formula & symmetry & method & result & measured \\
\hline
OsMo₆Si & Pm3̄, No. 200 & r2SCAN meta-GGA & bulk modulus B 283 GPa & - \\
LuRbSb₂O₇ & Imma, No. 74 & r2SCAN meta-GGA & volume per atom 13.3 A^3/atom & - \\
Cu₁₅O₂₀As₂ & P1̄, No. 2 & r2SCAN meta-GGA & volume per atom 10.4 A^3/atom & - \\
Mg₂SrO₃ & Pmmn, No. 59 & r2SCAN meta-GGA & volume per atom 12.0 A^3/atom & - \\
K2Nb3Br9 & C2/m & HSEsol & computed smallest valence-to-conduction band separation at the same k-point 1.60 eV; D_calc 4.29 g/cm³; E_hull (compound itself excluded from the hull) -17 meV/atom & - \\
rock-salt CaS & Fm-3m & r2SCAN meta-GGA & volume per atom 23.1 A^3/atom & volume 23.03 Å³/atom (diffraction) \\
GaCuAs₂Se₂ & Cm, No. 8 & r2SCAN meta-GGA & magnetic moment 0.00 μ_B/atom & - \\
Cr₃CaRb₃CsBr₆Cl₆ & P1, No. 1 & r²SCAN+rVV10 & elastic shear modulus 10 GPa; Young's modulus 26 GPa & - \\